Nb2O5 (niobium oxide) (space group C2/m), +1.6% [100] uniaxial strain, lateral dimensions fixed
functional: DD-r2SCANH
calculated Eg (direct): 5.186 eV
measured: unstrained Nb2O5 (orthorhombic, Pbam): band gap 3.5 eV

L21 AlCo2Ta, (001)-plane biaxial strain: -2.25%
functional: r2SCAN+rVV10
volume: 12.6 Å³/atom

LiIrSe2 (lithium iridium selenide) (space group P-3m1), cell parameters taken from LiIrS2
functional: TPSSh
calculated Eg (direct): 1.599 eV

Mn3Pt intermetallic (space group Pm-3m), (110)-plane biaxial strain: +3%
functional: GGA-PBEsol
remark: doubtful
net spin moment: 0.31 μ_B/atom

La2Ti2O7 (space group C2/m)
functional: SCAN
remark: doubtful: it includes the strain energy of another functional's geometry
E_f: -3.65 eV atom⁻¹

VPt3 intermetallic (space group Pm-3m)
functional: r²SCAN
volume: 14.8 Å³/atom
measured: volume 14.59 Å³/atom (diffraction)

ordered In0.75Al0.25As (space group R3m)
functional: HSE
calculated E_gap: 0.79 eV

Al2In2NSb3 (space group P3m1)
functional: SCAN+rVV10
volume: 26.7 Å³/atom

Ti2GaB6 (titanium gallium boride) (space group R-3m)
functional: PET-OMat-S (machine-learned potential)
single-crystal elastic constant C44: 140.8 GPa
ν (Hill average): 0.209
aggregate compressional wave velocity VP: 9.909 km s⁻¹
vt (polycrystal): 6.011 km s⁻¹
θD from elastic constants: 956.9 K

YNiHgGe2 (space group I-4m2), +0.75% biaxial strain in the (001) plane
functional: HISS
wavenumber of the lowest-lying optical phonon at the Brillouin zone centre (negative if imaginary): 34.14 cm-1

LaRu2SiAs (space group I4mm), +1% biaxial strain in the (001) plane
functional: PET-MAD-S 1.6 (machine-learned potential)
wavenumber of the lowest-lying optical phonon at the Brillouin zone centre (negative if imaginary): 95.38 cm-1

Mn4Ru2AlGa5 (space group I4mm)
functional: PET-OMat-S (machine-learned potential)
remark: not the ground state; doubtful: it relaxed to a cell whose proportions differ from the given one's by over 8%
maximum zone-centre phonon frequency ω_max of the modelled cell: 309.0 cm-1
ΔE_mix vs. P4/mmm Mn2RuAl3 and P4/mmm Mn2RuGa3: -5.711 meV/atom

BiNbO4 (bismuth niobium oxide) (space group Cmc2_1), +0.75% uniaxial deformation along [010]
functional: SevenNet-0 (machine-learned potential)
volume: 14.6 Å³/atom
measured: unstrained BiNbO4 (P-1): volume 13.55 Å³/atom (diffraction)

CaLiSn intermetallic (space group I4/mmm), cell parameters taken from CaLiBi
functional: GGA-PBEsol
wavenumber of the lowest-lying optical phonon at the Brillouin zone centre (negative if imaginary): 55.85 cm-1

MgAlInS4 (magnesium aluminum indium sulfide) (space group P222)
functional: HSE
calculated E_gap: 3.04 eV

RuPtGa2 intermetallic (space group P4/mmm)
functional: r²SCAN
phonon-limited basal-plane resistivity at 300 K: 13.98 uOhm cm
ρph(300 K) along c: 13.53 uOhm cm
EPC constant λ: 0.366
mean free path le of conduction electrons at 300 K: 13.88 nm

Ba3GaO (barium gallium oxide) (space group Pm-3m), cell parameters taken from Ca3GaO
functional: TPSS
calculated E_gap: 0.00 eV

HfTaWMo intermetallic (space group Pmmm), cell parameters taken from TiTaWMo
functional: GGA-PBEsol
mean density of states in a window of roughly ±0.2 eV centred on EF: 1.075 states/eV per atom
⟨vF⟩: 5.642 10⁵ m/s
polarization-averaged intraband plasma energy: 8.839 eV
product of resistivity and electron mean free path, averaged over directions: 4.545 10⁻¹⁶ Ω m²

Al4CN2O (space group I-42m)
functional: r²SCAN
a-axis length: 4.391 Å
c-axis length: 8.960 Å
ρ_calc: 3.152 g/cc
average nearest-neighbor distance: 1.907 Å

K3BrI2 (space group P-3m1)
functional: r²SCAN
volume: 41.6 Å³/atom

K2RbFrOI2 (space group I4mm)
functional: HSE
E_f: -1.41 eV atom⁻¹

NiAl intermetallic (space group Pmmn)
functional: HSE12s
calculated E_gap: 0.00 eV
measured: NiAl (CsCl structure, Pm-3m): band gap 0 eV (metallic, no gap)

ScPt2Cu intermetallic (space group I4/mmm)
functional: r²SCAN
mean density of states in a window of roughly ±0.2 eV centred on EF: 0.324 states/eV per atom
⟨vF⟩: 6.606 10⁵ m/s

cubic double perovskite TaScBa2O6
functional: r²SCAN
ν (Hill average): 0.240
aggregate compressional wave velocity VP: 6.529 km s⁻¹
vt (polycrystal): 3.817 km s⁻¹
θD from elastic constants: 522.6 K

PdGaAl intermetallic (space group F-43m)
functional: r2SCAN+rVV10
E_f: -0.54 eV atom⁻¹

RbAuF4 (rubidium gold fluoride) (space group Immm)
functional: r²SCAN
maximum zone-centre phonon frequency ω_max of the modelled cell: 589.0 cm-1

ordered Sn0.1Si0.9 (space group I-4)
functional: GGA-PBEsol
remark: doubtful
effective mass of electrons: 0.25 m0

Sc4Au6CuAg intermetallic (space group I4mm)
functional: optB88-vdW
remark: doubtful: it includes the strain energy of another functional's geometry
ΔE_mix vs. P4mm Sc2Au3Ag and P4mm Sc2Au3Cu: 4.912 meV/atom

ScAgF4 (scandium silver fluoride) (space group P4/mmm)
functional: GGA-PBEsol
remark: without LO-TO splitting
ω_max(Γ): 452 cm-1

InAl2P3 (indium aluminum phosphide) (space group I-4m2), (001)-plane biaxial strain: +2%
functional: GFN1-xTB (tight binding)
volume: 23.4 Å³/atom

LiO (lithium oxide) (space group P4_2/mnm), +0.8% uniaxial deformation along [100]
functional: AM05
wavenumber of the lowest-lying optical phonon at the Brillouin zone centre (negative if imaginary): 101.8 cm-1

scheelite WCaO4, -2% uniaxial deformation along [001]
functional: MACE-MPA-0 (machine-learned potential)
strain energy per atom: 1.478 meV/atom
axial stress under uniaxial loading (tensile positive): -1.744 GPa